DFT results

monoclinic Ge₂Te₃ [No. 9]
functional: r²SCAN+rVV10
formation energy: 0.04 eV per atom

OsSbTe [P21/c]
functional: r²SCAN+rVV10
formation energy: -0.14 eV per atom

orthorhombic perovskite calcium hafnium oxide
functional: r²SCAN+rVV10
formation energy: -3.71 eV per atom
experiment: formation enthalpy -433 kcal/mol (298 K)

monoclinic V₂F₇ [No. 15]
functional: r²SCAN+U
formation energy: -3.07 eV per atom

Cd2SnO4 [Pbam]
functional: r2SCAN meta-GGA
formation energy: -1.55 eV per atom

rocksalt scandium monobismuthide
functional: r2SCAN meta-GGA
formation energy: -0.84 eV per atom

tetragonal Ag₂CuSbSe₄ [No. 121]
functional: r2SCAN meta-GGA
formation energy: -0.16 eV per atom

tetragonal Fe₄Ni₃ [No. 139]
functional: r2SCAN meta-GGA
formation energy: -0.08 eV per atom

cubic NaAc₃Se₄ [No. 221]
functional: r²SCAN+rVV10
formation energy: -2.10 eV per atom

trigonal CaZn₂P₂ [No. 164]
functional: r²SCAN+rVV10
formation energy: -0.84 eV per atom

tetragonal Fe₅Al₆ [No. 139]
functional: r2SCAN meta-GGA
formation energy: -0.20 eV per atom

orthorhombic nitrosyl fluoride [No. 19]
functional: rev-vdW-DF2
formation energy: -0.54 eV per atom

monoclinic PrGaC [No. 12]
functional: r2SCAN meta-GGA
formation energy: -0.55 eV per atom

cristobalite-like germanium(IV) selenide [No. 122]
functional: HSE06+D3
formation energy: -0.30 eV per atom
experiment: GeSe2 (phase not stated): formation enthalpy -90 kJ/mol (298 K)

orthorhombic Ba₃ZnGa [No. 63]
functional: rev-vdW-DF2
formation energy: -0.29 eV per atom

triclinic TaBr₄Cl [No. 2]
functional: HSE06 hybrid DFT
formation energy: -1.14 eV per atom

monoclinic CuVO₃ [No. 15]
functional: HSE06 hybrid DFT
formation energy: -1.77 eV per atom

orthorhombic PtSi [Pnma], no spin
functional: r2SCAN meta-GGA
formation energy: -0.69 eV per atom
experiment: PtSi (Pnma): formation enthalpy -120 kJ/mol (298.15 K)

Ru2SeS3 [P21]
functional: r²SCAN+rVV10
formation energy: -0.67 eV per atom

orthorhombic Sc₅As₄Te [No. 71]
functional: r²SCAN+rVV10
formation energy: -1.57 eV per atom

tetragonal Zn₃BeSe₄ [No. 121]
functional: HSE06 hybrid DFT
formation energy: -0.88 eV per atom

β-zinc diphosphide [No. 14]
functional: r2SCAN meta-GGA
formation energy: -0.33 eV per atom
experiment: ZnP2 (phase not stated): formation enthalpy -24.3 kcal/mol (298 K)

monoclinic Ge₄SiSe₆ [No. 9]
functional: r²SCAN+rVV10
formation energy: -0.18 eV per atom

monoclinic Fe₃Pd₈ [No. 12]
functional: r2SCAN meta-GGA
formation energy: -0.15 eV per atom

orthorhombic Tb₆CoTe₂ [No. 26]
functional: r²SCAN+rVV10
formation energy: -0.77 eV per atom

CuS [R-3m], no spin
functional: r2SCAN meta-GGA
formation energy: -0.22 eV per atom
experiment: CuS (covellite, P63/mmc): formation enthalpy -53.1 kJ/mol (298.15 K)

monoclinic barium tetrafluoroborate [No. 12]
functional: r2SCAN meta-GGA
formation energy: -3.50 eV per atom

tetragonal CaY₃Ag₄ [No. 123]
functional: r²SCAN+rVV10
formation energy: -0.30 eV per atom

SrCuScTe3 [Cmcm]
functional: r²SCAN+rVV10
formation energy: -1.31 eV per atom

AuPO4 [C2/c]
functional: r²SCAN+rVV10
formation energy: -1.45 eV per atom

rhombohedral AgGaSiO₄ [No. 161]
functional: r2SCAN meta-GGA
formation energy: -2.01 eV per atom

cubic Mg₃Pd₄Bi [No. 229]
functional: r2SCAN meta-GGA
formation energy: -0.56 eV per atom